Computed values

## Ba2ZrTiSe6 (Pmm2)
PET-MAD-S 1.6 (machine-learned potential) results
volume per atom: 28 Å³ per atom

## CuMnSb (I-4m2)
PET-OMat-S (machine-learned potential) results
volume per atom: 19 Å³ per atom

## ordered SnSe₀.₅Te₀.₅ (R3̄m)
GGA-PBE results
volume per atom: 31 Å³ per atom

## SnHf₂SiO₈ (I4̄m2)
GGA-PBEsol results
volume per atom: 12 Å³ per atom

## BaCaGa4O8 (Imm2), +1% biaxial strain in the (001) plane
GGA-PBEsol results
volume per atom: 14 Å³ per atom
measured: unstrained BaCaGa4O8 (Imm2): volume = 14.01 Å³/atom (293 K, diffraction)

## ZnHgSeTe (R3m), (0001) biaxial strain, ε = +2.4%
PBEsol+D3(BJ) results
volume per atom: 28 Å³ per atom

## cubic Cs₃Sb (Fm3̄m), at a pressure of 1 GPa
GGA-PBEsol results
volume per atom: 43 Å³ per atom

## SnSe₂ (Ibam)
PBE+D3 results
volume per atom: 33 Å³ per atom
measured: SnSe2 (P-3m1): volume = 25.74 Å³/atom (diffraction)